First-principles data

tetragonal F1 Sb1 Se2 Sr1 in No. 129 was studied in rev-vdW-DF2, where its heat of formation equals -1.78 eV atom⁻¹.

hexagonal As2 Cu3 Ge1 Mn3 in No. 189 was studied in PBE, where its heat of formation equals -0.01 eV atom⁻¹.

Within r2SCAN, orthorhombic NaAg(NO2)2 (silver sodium nitrite) in No. 43 is found to have a heat of formation of -0.55 eV atom⁻¹.

Within r2SCAN, rhombohedral Ho4 O9 Ra3 in No. 155 is found to have a heat of formation of -3.44 eV atom⁻¹.

monoclinic Ge1 K1 La1 S4 in No. 4 was studied in r2SCAN, where its heat of formation equals -1.52 eV atom⁻¹.

Within r2SCAN, hexagonal Ge4 K1 Rh6 in No. 187 is found to have a heat of formation of -0.48 eV atom⁻¹.

monoclinic Cd1 F4 Tl2 in No. 12 was studied in r2SCAN, where its heat of formation equals -2.12 eV atom⁻¹.

Within r2SCAN, tetragonal Bi2 Cd1 Eu1 in No. 139 is found to have a heat of formation of -0.58 eV atom⁻¹.

Within r2SCAN, tetragonal Ba1 F4 Pb1 in No. 123 is found to have a heat of formation of -3.36 eV atom⁻¹.

rock-salt LaSb in Fm-3m was studied in r2SCAN, where its heat of formation equals -1.53 eV atom⁻¹. Experimentally, it has a formation enthalpy of -261.1 kJ/mol (300 K, direct-reaction isoperibol calorimetry).

rhombohedral NaMnCl3 (sodium manganese trichloride) in No. 161 was studied in r2SCAN+U, where its heat of formation equals -1.80 eV atom⁻¹. Experiment gives NaMnCl3 (R-3) a formation enthalpy of -214.5 kcal/mol (298 K, solution calorimetry).

Within r2SCAN+rVV10, cubic Ba1 Cl6 Cs2 Hg1 in No. 225 is found to have a heat of formation of -2.06 eV atom⁻¹.

Within PBE, Ta3B4 in Immm is found to have a heat of formation of -0.78 eV atom⁻¹.

Within r2SCAN+rVV10, rhombohedral Br6 Cu1 In1 Na2 in No. 146 is found to have a heat of formation of -1.16 eV atom⁻¹.

Within r2SCAN, tetragonal As1 La1 S1 in No. 129 is found to have a heat of formation of -1.86 eV atom⁻¹.

monoclinic Cr2 O13 Ta4 in No. 12 was studied in PBE, where its heat of formation equals -2.61 eV atom⁻¹.

hexagonal La1 Pt1 Sb1 in No. 186 was studied in r2SCAN+rVV10, where its heat of formation equals -1.28 eV atom⁻¹.

Within r2SCAN, orthorhombic Co1 Eu1 Ga2 in No. 63 is found to have a heat of formation of -0.36 eV atom⁻¹.

Within HSE06, tetragonal Ba2 K2 O1 Te2 in No. 139 is found to have a heat of formation of -1.73 eV atom⁻¹.

Within r2SCAN, ThP2O7 in R-3m is found to have a heat of formation of -2.96 eV atom⁻¹.

Y3CuSnS7 in P63 was studied in r2SCANh, where its heat of formation equals -1.70 eV atom⁻¹.

Within r2SCAN+rVV10, monoclinic Au3 Rb5 S4 in No. 5 is found to have a heat of formation of -0.92 eV atom⁻¹.

LuO(IO3) in P21 was studied in HSE06, where its heat of formation equals -1.65 eV atom⁻¹.

Within r2SCAN, K2O3(ClO4) in Cmcm is found to have a heat of formation of -0.68 eV atom⁻¹.

monoclinic Au2 O2 Pb1 in No. 15 was studied in r2SCAN, where its heat of formation equals -0.55 eV atom⁻¹.

Within PBE+U, tetragonal As1 Cr1 Mn1 O6 in No. 113 is found to have a heat of formation of -1.80 eV atom⁻¹.

rhombohedral C1 Lu1 Nb1 S1 in No. 160 was studied in PBE, where its heat of formation equals -1.08 eV atom⁻¹.

orthorhombic B2 Li2 O5 Zn1 in No. 33 was studied in HSE06, where its heat of formation equals -2.24 eV atom⁻¹.

monoclinic CuP2 (copper diphosphide) in No. 14 was studied in PBE, where its heat of formation equals -0.14 eV atom⁻¹. In experiments on it, the formation enthalpy is -121 kJ/mol, or -0.418 eV/atom (298.15 K).

Within r2SCAN, LuHfNi2P2 in P63/mmc is found to have a heat of formation of -1.25 eV atom⁻¹.

Within HSE06, pyrochlore lutetium pyrogermanate in No. 227 is found to have a heat of formation of -2.68 eV atom⁻¹.

monoclinic F18 Na5 Ni3 in No. 5 was studied in r2SCAN+U, where its heat of formation equals -2.12 eV atom⁻¹.